{"compound": "Sn2TiO6", "space_group": "P-31m", "system": "P-31m-type order, 33% pairs of dissimilar atoms", "method": "DFT-r2SCAN", "volume per atom [Å3/atom]": 11}
{"compound": "PtCoAs", "space_group": "P4/nmm", "method": "MACE-MPA-0 (machine-learned potential)", "volume per atom [Å3/atom]": 14}
{"compound": "H8N2ClF", "space_group": "F-43m", "system": "pressurized to 2.5 GPa", "method": "MS2", "volume per atom [Å3/atom]": 7}
{"compound": "CuTi3", "space_group": "Pm-3m", "method": "DFT-PBEsol", "volume per atom [Å3/atom]": 15, "experiment": "CuTi3 (P4/mmm): volume 15.53 Å³/atom (diffraction)"}
{"compound": "Cs2KInH4", "space_group": "Cm", "method": "SevenNet-0 (machine-learned potential)", "volume per atom [Å3/atom]": 28}
{"compound": "CdCN2", "space_group": "R-3m", "system": "biaxially strained by -2.4% in the (0001) plane", "method": "DFT-r2SCAN", "volume per atom [Å3/atom]": 13, "experiment": "unstrained CdCN2 (R-3m): volume 13.10 Å³/atom (diffraction)"}
{"compound": "zinc-blende MgTe", "system": "uniaxially strained by -3% along [111]", "method": "DFT-r2SCAN", "volume per atom [Å3/atom]": 33, "experiment": "unstrained MgTe (P63mc): volume 33.00 Å³/atom (diffraction)"}
{"compound": "Au7Cr", "space_group": "P4/mmm", "method": "PET-OMat-S (machine-learned potential)", "volume per atom [Å3/atom]": 18}
{"compound": "CdAg2SiS2Se2", "space_group": "C2", "system": "biaxially strained by +0.8% in the (001) plane", "method": "DFT-r2SCAN", "volume per atom [Å3/atom]": 24}
{"compound": "C6H16CoN10O8", "space_group": "P-1", "system": "+2.4% biaxial strain in the (001) plane", "method": "PET-OMat-S+D3(BJ) (machine-learned potential)", "volume per atom [Å3/atom]": 9, "experiment": "unstrained C6H16CoN10O8 (P-1): volume 8.76 Å³/atom (193 K, diffraction)"}
{"compound": "As2SSe2", "space_group": "R-3m", "system": "pressurized to 2 GPa", "method": "DFT (LDA)", "volume per atom [Å3/atom]": 20}
{"compound": "WNb2VSe8", "space_group": "Pmm2", "method": "r2SCAN+rVV10", "volume per atom [Å3/atom]": 22}
{"compound": "thortveitite (Sc2Si2O7)", "space_group": "C2/m", "method": "DFT-PBEsol", "volume per atom [Å3/atom]": 12, "experiment": "volume 11.47 Å³/atom (diffraction)"}
{"compound": "TaAuBr6", "space_group": "R-3", "method": "DFT-r2SCAN", "volume per atom [Å3/atom]": 29}
{"compound": "Ga3AgAsPSe2", "space_group": "P2", "system": "P2 configuration", "method": "DFT-PBEsol", "volume per atom [Å3/atom]": 23}
{"compound": "LiCa2RuO6", "space_group": "I4/m", "method": "N12", "volume per atom [Å3/atom]": 11}
{"compound": "V2HfN", "space_group": "P4/nmm", "method": "OFR2", "volume per atom [Å3/atom]": 13}
{"compound": "Tl2AuAgTe8", "space_group": "P-1", "method": "DFT-PBEsol", "volume per atom [Å3/atom]": 29}
{"compound": "Fr3KBrCl3", "space_group": "Amm2", "method": "DFT-PBEsol", "volume per atom [Å3/atom]": 42}
{"compound": "GaLi3Te4", "space_group": "I-42m", "method": "DFT-HSE06", "volume per atom [Å3/atom]": 29}
{"compound": "C4H10N2O4", "space_group": "P2_12_12_1", "system": "pressurized to 4 GPa", "method": "DFT (LDA)", "volume per atom [Å3/atom]": 7, "experiment": "C4H10N2O4 (P212121) at ambient pressure: volume 8.11 Å³/atom (diffraction)"}
{"compound": "Ta2N", "space_group": "P-31m", "method": "HSE12", "volume per atom [Å3/atom]": 13}
{"compound": "SnPdSe4", "space_group": "C2/m", "system": "P-1 starting geometry", "method": "rev-vdW-DF2", "volume per atom [Å3/atom]": 24}
{"compound": "ordered Ba0.5Sr0.5AuSH", "space_group": "P4mm", "method": "DFT-r2SCAN", "volume per atom [Å3/atom]": 20}
{"compound": "ZnS2C2Se6F6", "space_group": "R-3", "system": "pressurized to 8 GPa", "method": "rev-vdW-DF2", "volume per atom [Å3/atom]": 16}
{"compound": "Ag6SrAs2", "space_group": "P4/mmm", "system": "pressurized to 3 GPa", "method": "PET-MAD-S 1.6 (machine-learned potential)", "volume per atom [Å3/atom]": 19}
{"compound": "MgBa2Sb2", "space_group": "P-3m1", "method": "DFT-r2SCAN", "volume per atom [Å3/atom]": 40}
{"compound": "Ba2Al2O5", "space_group": "P4/mmm", "method": "DFT (LDA)", "volume per atom [Å3/atom]": 13}
{"compound": "AuScBa2S6", "space_group": "Fm-3m", "method": "PET-OMat-S (machine-learned potential)", "volume per atom [Å3/atom]": 24}
{"compound": "KNa2Cl3", "space_group": "P-3m1", "method": "DFT-PBEsol", "volume per atom [Å3/atom]": 25}
{"compound": "ZnMgCu7Ca3", "space_group": "R-3m", "system": "R-3m-type order, 0% pairs of dissimilar atoms", "method": "DFT-PBEsol", "volume per atom [Å3/atom]": 17}
{"compound": "WCuRu3", "space_group": "Cm", "method": "DFT-PBEsol", "volume per atom [Å3/atom]": 14}